Computed values

Formula & Space group & System & Theory & Remark & Total magnetic moment per atom [μ_B/atom] & experiment \\
\hline
Gd₂SiWO₈ & I4̄ & at 4 GPa & GGA-PBEsol & - & 1.17 & - \\
hexagonal BaVSe₃ & P6₃/mmc & spins alternating (0001) planes & GGA-PBE & - & 0.00 & - \\
MnNi3F8 & P2/m & -2.4% biaxial strain in the (001) plane, other dimensions held & LDA+U & - & 0.25 & - \\
FeMn₃PtNi₃ & P4̄m2 & - & GGA-PBE & - & 1.87 & - \\
L12 TiZn3 & Pm-3m & on the lattice of VZn3 & rSCAN & - & 0.06 & - \\
CrNiTe₂ & P3̄m1 & -3% uniaxial strain along [11-20] & GGA-PBEsol & - & 0.65 & - \\
HfCrN & Cmmm & - & r²SCAN & - & 0.57 & - \\
LiMnTaO4 & P4322 & - & r²SCAN & - & 0.00 & - \\
rhodochrosite (MnCO₃) & R3̄c & - & LDA & - & 0.00 & - \\
Nb₂MoVO₈ & Pm & +2% uniaxial strain along [100], other dimensions held & GGA-PBEsol & - & 0.14 & - \\
MnFeGaAs & P21 & +2.25% biaxial strain in the (010) plane, other dimensions held & r²SCAN & - & 1.11 & - \\
Ni & Fm3̄m & - & r²SCAN & - & 0.73 & saturation moment per atom = 0.6 μB (fcc) \\
MgCdCu₂O₄ & R3m & - & GGA-PBEsol & - & 0.08 & - \\
CaCr₂As₂O₁₀ & Fddd & - & r²SCAN & - & 0.27 & - \\
FePtNi & P3m1 & -1% biaxial strain in the (0001) plane & r²SCAN & - & 1.32 & - \\
SrAgMnAs₂ & I4̄m2 & - & optB88-vdW & - & 0.80 & - \\
HfVO₄ & P4̄m2 & - & GGA-PBE & - & 0.17 & - \\
MnRuPtPd & Pmmm & on the lattice of MnFePtPd & GGA-PBE & doubtful & 0.67 & - \\
Cu₂Ga₂HfSnO₈ & Imm2 & - & r²SCAN & - & 0.03 & - \\
Mn₂PAs & P6̄m2 & - & RPBE & - & 1.35 & - \\
CoRu & P3m1 & - & GGA-PBEsol & - & 0.54 & - \\
Co₃Fe & P4/mmm & on the lattice of Pt3Fe & r²SCAN & - & 1.44 & - \\
WV₃O₈ & C2/m & - & BLYP & - & 0.41 & - \\
NaMnAs & P4/nmm & - & HSE & - & 0.00 & - \\
antiperovskite Mn3AlC & Pm-3m & on the lattice of Mn3ZnC & RPBE & - & 0.91 & unstrained Mn3AlC (Pm-3m): saturation moment per atom = 0.726 μB (powder, 77 K, Faraday balance) \\
Pb₂RuSnO₆ & I4/m & - & SCAN & - & 0.00 & - \\
K₂CaV₄O₁₂ & P4/mmm & - & PBE+U & - & 0.00 & - \\
Fe2Co2N & P4/mmm & -3.6% biaxial strain in the (001) plane, other dimensions held & LAK & - & 1.78 & - \\
TiV₃O₈ & P2/m & - & SCAN & - & 0.25 & - \\
pyrophanite (MnTiO₃) & - & -4.5% biaxial strain in the (0001) plane, other dimensions held & HSE & - & 0.00 & - \\
SrCaVO₄ & I4mm & - & HSE & - & 0.14 & - \\
CoPd & R3̄m & - & r²SCAN & - & 1.11 & CoPd (phase not stated): saturation moment per atom = 1.16 μB \\